Computed values

Compound, Space group, System, Functional, Remark, Result, experiment
antifluorite Li2S, -, -, PBEsol+D3, -, theoretical band gap 3.27 eV, -
Al6NiCo3, Amm2, -, PET-OMat-S (machine-learned potential), -, lowest optical phonon at the zone centre (negative if imaginary) 113.8 cm⁻¹, -
CoLiSi2O6, R3, -, HSE06, -, formation energy -2.27 eV/atom, -
Ir3TaO8, R-3, -, MACE-MPA-0 (machine-learned potential), -, shear modulus (Hill average) 85.67 GPa; Young's modulus (Hill average) 232.2 GPa; elastic constant C11 403.5 GPa; elastic constant C12 170.1 GPa; elastic constant C13 244.5 GPa; elastic constant C33 291.8 GPa, -
TaAl3, Fm-3m, -, HSE06, -, formation energy 0.29 eV/atom, "TaAl3 (I4/mmm): formation enthalpy = -95.3 kJ/mol, or -0.247 eV/atom (298 K, Knudsen effusion mass spectrometry)"
NbZnF6, Fm-3m, -, r2SCAN, -, volume 15.9 Å³/atom, -
InMg2SrGe, I4mm, pressurized to 1.5 GPa, r2SCAN, -, change in volume -3.058 %, -
Ge2H6O2Se, Cmcm, on the lattice of Ge2H6O2S, HSE06+D3, -, mean distance to the nearest neighbour 1.550 Å; mean distance from the Se site to its 2 nearest neighbours 1.648 Å, -
SnLa3N2, I4/mmm, pressurized to 3 GPa, PET-OMAD-S (machine-learned potential), -, volume 23.4 Å³/atom, -
Mo2S2SeTe, -, "sheet, +2.4% in-plane biaxial strain", r²SCAN+rVV10, doubtful, electron affinity 4.67 eV, -
Ru3HfC, Pm-3m, +0.8% (110) biaxial strain, r2SCAN, -, volume 13.5 Å³/atom, -
PtLuLiGe, F-43m, -, PBEsol, -, density 11.53 g/cm³; mean distance to the nearest neighbour 2.761 Å; lattice constant a 6.375 Å; mean distance from the Pt site to its 8 nearest neighbours 2.761 Å, -
MnAgS2, P63/mmc, -, MACE-MPA-0 (machine-learned potential), -, lowest optical phonon at the zone centre (negative if imaginary) 33.48 cm⁻¹, -
NiTiPt, Imma, at 4.5 GPa, PBEsol, -, density of states within about 0.2 eV of the Fermi level 0.561 states/eV per atom, -
full-Heusler Co2MnGe, -, -1.5% (001) biaxial strain, HSE06, -, theoretical band gap 0.00 eV, "unstrained Co2MnGe (L21 Heusler, Fm-3m): band gap = 0 eV (metallic, no gap)"
ZrS2, -, sheet, rSCAN, -, ionization energy 6.86 eV, -
Pb6SiGeO2, P4/mmm, -, HISS, -, lowest optical phonon at the zone centre (negative if imaginary) -96.11 cm⁻¹, -
ScZn2LiO4, I-42m, using the LiZn2GaO4 cell parameters, HSE06, -, theoretical smallest direct gap 4.726 eV, -
PbGaPt10, Pmmm, -, PBEsol, -, density of states within about 0.4 eV of the Fermi level 0.815 states/eV per atom; shear modulus (Hill average) 53.79 GPa; Young's modulus (Hill average) 150.1 GPa; Poisson's ratio (Hill average) 0.396; longitudinal speed of sound in a polycrystal 3.960 km/s; transverse speed of sound in a polycrystal 1.646 km/s, -
LiBa4TaNb2O12, I4/mmm, on the lattice of LiSr4TaNb2O12, evGW@r²SCAN, -, theoretical smallest direct gap 4.749 eV, -
Ba3Ta2O3S4, P63, -, BEEF-vdW, -, formation energy -2.27 eV/atom, -
Ni4In2SnSb, Pm, -, r2SCAN, -, volume 16.1 Å³/atom, -
Zr2BC, Cmcm, -, MS1, -, formation energy -0.82 eV/atom, -
BaLi2SiO4, I-42m, -, RPA@r²SCAN, doubtful: it includes the strain energy of another functional's geometry, formation energy -2.87 eV/atom, -
Rb2TeSeS4, P1, uniaxial strain ε = -2.4% along [001], HSE06, -, mean electron effective mass 0.92 m_e, -
CeSF, P4/nmm, +1.5% (001) biaxial strain, PET-OMat-S (machine-learned potential), -, "energy relative to the unstrained cell 3.117 meV/atom; mean in-plane stress, positive in tension 1.710 GPa", -
Rh2Ni3, Immm, +0.75% biaxial strain in the (001) plane, PBEsol, -, volume 11.8 Å³/atom, -
C10H4I2N4S4, P21/c, -, HSE06+D3(BJ), -, theoretical smallest direct gap 1.599 eV, -
TaP, Cmcm, -1% (001) biaxial strain, r2SCAN, -, "density of states within about 0.2 eV of the Fermi level 0.390 states/eV per atom; mean Fermi velocity 5.303 10⁵ m/s; energy relative to the unstrained cell 3.293 meV/atom; mean in-plane stress, positive in tension -3.496 GPa", -
Sr4Ag6AlGa, Fmm2, -, LDA, -, theoretical band gap 0.00 eV, -
Ga7P6Sb, Cm, -, PET-OMAD-S (machine-learned potential), without LO-TO splitting, highest zone-center phonon frequency 369 cm-1, -
Al3NiCo4, P4mm, -, MS1, -, theoretical band gap 0.00 eV, -